HAlO2 (Cmc21), +1.6% biaxial strain in the (010) plane, other dimensions held | HSE06@PBE | calculated smallest direct gap 7.039 eV
ramsdellite MnO2 (Pnma), +3% biaxial strain in the (001) plane, other dimensions held | DFT (PBE) | calculated smallest direct gap 0.873 eV; vs experiment: unstrained MnO2 (P42/mnm): band gap 0.26 eV (powder)
alpha-trisilicon tetranitride | r2SCAN meta-GGA | calculated smallest direct gap 5.401 eV; vs experiment: optical gap 5.6 eV (powder, diffuse reflectance edge)
zinc-blende gallium monophosphide (F4̄3m) | GW (G₀W₀@PBE) | calculated smallest direct gap 2.446 eV; vs experiment: smallest direct gap 2.8 eV (zincblende, Γ15v to Γ1c)
Sn₂HfSiO₈ (R3m) | WC | calculated smallest direct gap 2.759 eV
selenium disulphide (SeS₂) (C2), +2% biaxial strain in the (010) plane, other dimensions held | PBE+D3(BJ) | calculated smallest direct gap 1.350 eV
HfO2 (P42/nmc), -2.4% biaxial strain in the (001) plane | HSE06@PBE | calculated smallest direct gap 6.470 eV; vs experiment: unstrained HfO2 (monoclinic, P21/c): smallest direct gap 5.61 eV (powder, 300 K, diffuse reflectance)
HfPtSe4 (C2/m), -1.6% biaxial strain in the (100) plane | r²SCAN+D3(BJ) (remark: doubtful: the gap is so narrow that the bands may be crossed or inverted) | calculated smallest direct gap 0.572 eV
rock-salt NaCl (Fm3̄m) | DFT (PBEsol) | calculated smallest direct gap 5.019 eV; vs experiment: band gap 8.8 eV (single crystal, approximate, from Wannier-Mott exciton series limit)
SnSi5C6 (P3m1) | DFT (PBEsol) | calculated smallest direct gap 2.380 eV
AgCdVO₄ (Pnma), -2.4% uniaxial strain along [001] | PBE+U | calculated smallest direct gap 1.985 eV
Mo4S5Se3 (Pm) | DFT (PBEsol) | calculated smallest direct gap 1.175 eV
CuPt-ordered Ga₂PAs | DFT (PBE) | calculated smallest direct gap 1.017 eV; vs experiment: GaP0.5As0.5 (alloy, F-43m): smallest direct gap 2.04 eV (polycrystal, 1e+17 carriers per cm³, 300 K, electroreflectance)
sodium lanthanum titanate (NaLaTi₂O₆) (I4̄2m) | GW (G₀W₀@PBE) | calculated smallest direct gap 3.481 eV
Ba2TiPbO6 (Fm-3m), -3.6% biaxial strain in the (001) plane, other dimensions held | GLLB-SC | calculated smallest direct gap 4.103 eV
BaCaF₄ (P4/mmm), +3% biaxial strain in the (001) plane | WC | calculated smallest direct gap 6.411 eV
Pb₂BiTaO₆ (Amm2) | HSE06@PBE | calculated smallest direct gap 2.799 eV
zinc-blende CdSe (F-43m) | HSE06 hybrid DFT | calculated smallest direct gap 1.095 eV; vs experiment: band gap 1.7 eV (sphalerite, 300 K, direct)
trigonal elemental selenium, -4.5% uniaxial strain along [1-100] | r2SCAN meta-GGA | calculated smallest direct gap 0.539 eV; vs experiment: unstrained Se (P3221): smallest direct gap 1.95 eV (at an unstated temperature)
NaLiS2 (P3m1), +1.5% biaxial strain in the (0001) plane | GW (G₀W₀@PBE) | calculated smallest direct gap 2.863 eV
Al₃BN₄ (P4̄3m), +2.4% biaxial strain in the (001) plane | DFT (PBE) | calculated smallest direct gap 3.084 eV
ScAlAs2 (P3m1), at 4 GPa | GW (G₀W₀@PBEsol) | calculated smallest direct gap 2.375 eV
Pb₂AlTaO₆ (P4/mmm) | GW (G₀W₀@PBE) | calculated smallest direct gap 2.848 eV
InGa3Te2Se2 (P3m1), -2.4% biaxial strain in the (0001) plane | GW (G₀W₀@PBE) | calculated smallest direct gap 1.474 eV